Simulation summary

Q: What does r2SCAN+rVV10 give for TlSbS2 (R3)?
A: The mean electron mass is 0.55 electron masses.

Q: What does DFT-HSE06 give for tetragonal ClSe2Tl5 (P4/ncc)?
A: The theoretical band gap is 0.72 eV.

Q: What does DFT-PBEsol give for Ga2S3 (C2)?
A: The static permittivity is 10.6.
When Ga2S3 (γ, F-43m) is measured, the static permittivity is 7.5 (298 K, infrared reflectivity).

Q: What does DFT-r2SCAN give for trigonal AsKMoO6 (P312)?
A: The volume is 14.6 Å³ per atom.
When AsKMoO6 (Pnma) is measured, the volume is 13.70 Å³/atom (293 K, diffraction).

Task: estimate the DD-r2SCANH with spin-orbit coupling result for rhombohedral LiLuS2 (R-3m).
Answer: theoretical band gap 3.50 eV

Q: What does DFT-r2SCAN give for BaCaNb2O6 (Imm2)?
A: The energy of formation is -3.04 eV per atom.

Q: What does DFT-r2SCAN give for hexagonal Pd3Pt3Ti2 (P63/mmc)?
A: The root-mean-square Fermi velocity is 2.56 10⁵ m/s.

Task: estimate the DFT-r2SCAN result for orthorhombic CdO3Zn2 (Cmc21).
Answer: volume 13.1 Å³ per atom